{"formula": "Cu₃CsO₂", "sg": "P3̄m1, no. 164", "xc": "hybrid DFT (HSE06)", "calculated E_g [eV]": 2.74}
{"formula": "TlSi₂P₂", "sg": "C2/m, no. 12", "xc": "r2SCAN+rVV10", "calculated E_g [eV]": 0.00}
{"formula": "CuThAsO", "sg": "P4/nmm, no. 129", "xc": "DFT (r2SCAN)", "calculated E_g [eV]": 0.00}
{"formula": "MgCdSi2Se6", "sg": "C222", "xc": "DFT (r2SCAN)", "calculated E_g [eV]": 2.12}
{"formula": "Tl2SnF6", "sg": "P-3m1", "xc": "hybrid DFT (HSE06)", "calculated E_g [eV]": 5.49}
{"formula": "C15 Au₂Na", "xc": "DFT (r2SCAN)", "calculated E_g [eV]": 0.00}
{"formula": "Al₄BaNaO₆N", "sg": "P31c, no. 159", "xc": "hybrid DFT (HSE06)", "calculated E_g [eV]": 6.25}
{"formula": "LiYTe2", "sg": "I41/amd", "xc": "hybrid DFT (HSE06)", "calculated E_g [eV]": 1.56}
{"formula": "Ag₂SeO₄ (silver selenate)", "sg": "Fddd, no. 70", "xc": "hybrid DFT (HSE06)", "calculated E_g [eV]": 2.17}
{"formula": "Y₂S₃ (yttrium sulfide)", "sg": "R3̄c, no. 167", "observed": "Y2S3 (monoclinic, P21/m): band gap = 2.58 eV", "xc": "hybrid DFT (HSE06)", "calculated E_g [eV]": 3.43}
{"formula": "Au₂SrO₂", "sg": "I4₁/amd, no. 141", "xc": "hybrid DFT (HSE06)", "calculated E_g [eV]": 2.22}
{"formula": "δ-aluminum oxyhydroxide", "sg": "Pmn2₁, no. 31", "xc": "hybrid DFT (HSE06)", "calculated E_g [eV]": 7.87}
{"formula": "Ba2ZrTiO6", "sg": "Fm-3m", "observed": "Ba2ZrTiO6 (alloy, Pm-3m): band gap = 3.3 eV (diffuse reflectance)", "xc": "r2SCAN+rVV10", "calculated E_g [eV]": 2.83}
{"formula": "FeGdBr", "sg": "P3̄m1, no. 164", "xc": "r2SCAN+rVV10", "calculated E_g [eV]": 0.00}
{"formula": "AlTlO₂", "sg": "C222₁, no. 20", "xc": "hybrid DFT (HSE06)", "calculated E_g [eV]": 3.80}
{"formula": "PrP (praseodymium phosphide)", "sg": "Fm3̄m, no. 225", "xc": "DFT (PBEsol)", "remark": "4f levels left out", "calculated E_g [eV]": 0.00}